First-principles data

Within r2SCAN-L, monoclinic In2AuCuPd6 in #5 (1 + 1 superlattice) (remark: doubtful: it includes the strain energy of another functional's geometry) is found to have an E_form of -0.35 eV per atom.
monoclinic Mn4Sc4Si3Ge in #6 was studied in r²SCAN, where its V/N equals 17.0 A^3/atom.
orthorhombic ordered MoSi0.5Ge1.5 in #38 was studied in r2SCAN-L, where its mean density of states in a window of roughly ±0.4 eV centred on EF equals 0.206 states/eV per atom.
trigonal NbZrC in #156 (3 + 3 superlattice) was studied in LDA, where its mean density of states in a window of roughly ±0.4 eV centred on EF equals 0.793 states/eV per atom.
Within HSE06, tetragonal Ga2ZnIr4Fe in #123 is found to have a net magnetization of 0.56 Bohr magnetons per atom.
Within TASK, hexagonal manganese selenide (MnSe) in #194 (remark: not the ground state) is found to have a net magnetization of 2.48 Bohr magnetons per atom.
tetragonal IrErSi3 in #107 was studied in BEEF-vdW, where its E_form equals -0.70 eV per atom.
Within HSE06, CaMgLa2Ga8 in P-4m2 (2 + 2 superlattice) is found to have a theoretical band gap of 0.00 eV.
tetragonal InMg2CaO in #123 was studied in r²SCAN, where its E_form equals -1.22 eV per atom.
orthorhombic ordered Mg0.5Cd0.5Te in #59 (2 + 2 superlattice) was studied in PBEsol, where its mean density of states in a window of roughly ±0.4 eV centred on EF equals 0.327 states/eV per atom.
orthorhombic InAg in #62 was studied in r2SCAN+SOC (remark: doubtful: it includes the strain energy of another functional's geometry), where its E_form equals -0.03 eV per atom.
Within HSE06, Am2O2BrCl in P4mm (1 + 1 superlattice) is found to have a net magnetization of 2.00 Bohr magnetons per atom.
orthorhombic PtNiCo4 in #31 (2 + 2 superlattice) was studied in SevenNet-0 (machine-learned potential), where its GH equals 54.97 GPa, its polycrystalline Young's modulus (Hill) equals 151.1 GPa, its max. Γ phonon freq. (computed cell) equals 249.3 cm^-1, its Poisson's ratio νH in the Hill approximation equals 0.374, its longitudinal acoustic velocity (polycrystalline average) equals 4.863 km/s and its aggregate shear-wave velocity VS equals 2.180 km/s.
ScN in P42/mnm was studied in SCAN, where its strong-absorption edge at α = 10 × 10⁴ cm⁻¹ equals 3.533 eV, its reflectivity R(λ = 589 nm) equals 19.91 %, its refractive index at 589 nm equals 2.612, its extinction coefficient at 589 nm equals 0.000, its refractive index at 193 nm equals 2.417 and its extinction coefficient at 193 nm equals 1.809. Measurements on ScN (Fm-3m) find a refractive index of 2.46.
Within DD-r2SCANH, tetragonal Ti2CaSrO6 in #123 (1 + 1 superlattice) is found to have a strong-absorption edge at α = 10 × 10⁴ cm⁻¹ of 4.379 eV, a reflectivity R(λ = 589 nm) of 14.81 %, a refractive index at 589 nm of 2.251, an extinction coefficient at 589 nm of 0.000, a refractive index at 193 nm of 2.108 and an extinction coefficient at 193 nm of 1.673.
Within N12, cubic Y3AlC in #221 (remark: doubtful: it includes the strain energy of another functional's geometry) is found to have an E_form of -0.39 eV per atom.
Within r²SCAN, Cd2SeS in P3m1 (3 + 3 superlattice) is found to have a GH of 15.72 GPa, a polycrystalline Young's modulus (Hill) of 43.14 GPa, a Poisson's ratio νH in the Hill approximation of 0.372, a longitudinal acoustic velocity (polycrystalline average) of 3.874 km/s, an aggregate shear-wave velocity VS of 1.750 km/s and a Debye temperature from elastic constants of 195.5 K.
Within PBEsol, LaPrCu2O6 in R-3 (2 + 2 superlattice) is found to have a mean density of states in a window of roughly ±0.4 eV centred on EF of 0.815 states/eV per atom, a spin polarization near the Fermi level of 62.51 % and a largest local magnetic moment (spin contribution) of 1.454 μB.
Within PBEsol, monoclinic Li2SiS3 in #9 is found to have a conduction-band effective mass of 0.48 m0.
Within HSE12, Nb2IrPtSi2 in Pmc21 (1 + 1 superlattice) is found to have a theoretical band gap of 0.00 eV.
1T-niobium disulfide was studied in HSE06+D3(BJ), where its E_form equals -1.22 eV per atom. Experiment gives NbS2 (phase not stated) a formation enthalpy of -356 kJ/mol (298.15 K).
Hf2ZrTiSi4 in Pm was studied in LDA (remark: doubtful: it includes the strain energy of another functional's geometry), where its E_form equals -0.89 eV per atom.
Au8CuAgIn2 in Pmma (2 + 2 superlattice) was studied in r²SCAN, where its mean density of states in a window of roughly ±0.4 eV centred on EF equals 0.279 states/eV per atom.
Within MACE-MPA-0 (machine-learned potential), orthorhombic Cu4AuAg in #38 (1 + 1 superlattice) is found to have a Debye temperature from elastic constants of 255.0 K.
Within r²SCAN, orthorhombic NiCoHf2 in #38 is found to have a lattice parameter a of 4.071 Å, a unit-cell edge length b of 3.184 Å, a lattice parameter c of 9.657 Å, a volumetric mass density of 12.59 g/cm^3, a mean nearest-neighbour (NN) spacing of 2.625 Å and a mean bond length at the Ni site for 9-fold coordination of 2.649 Å.
In2O3 in P-3m1 was studied in PBEsol, where its E_form equals -1.53 eV per atom. When In2O3 (Ia-3) is measured, the formation enthalpy is -925.8 kJ/mol (298 K, Kubaschewski thermochemical tables).
tetragonal GaAlCu2Co2Ru2 in #99 (1 + 1 superlattice) was studied in PBEsol, where its E_form equals -0.02 eV per atom.
orthorhombic GaAlIn2Ti2Hf2 in #25 (1 + 1 superlattice) was studied in r²SCAN, where its V/N equals 18.6 A^3/atom.
Within OFR2, cubic RuFeBa2O6 in #225 is found to have a mean density of states in a window of roughly ±0.4 eV centred on EF of 0.461 states/eV per atom, a spin polarization near the Fermi level of 53.64 % and a largest local magnetic moment (spin contribution) of 3.857 μB.
hexagonal CuPtBa2Sb2 in #187 was studied in PBEsol, where its mean density of states in a window of roughly ±0.4 eV centred on EF equals 0.445 states/eV per atom.
Cu3Sn in P63/mmc was studied in PBEsol, where its mean density of states in a window of roughly ±0.4 eV centred on EF equals 0.280 states/eV per atom.
cubic Co2Mn in #227 was studied in r²SCAN, where its E_form equals -0.12 eV per atom.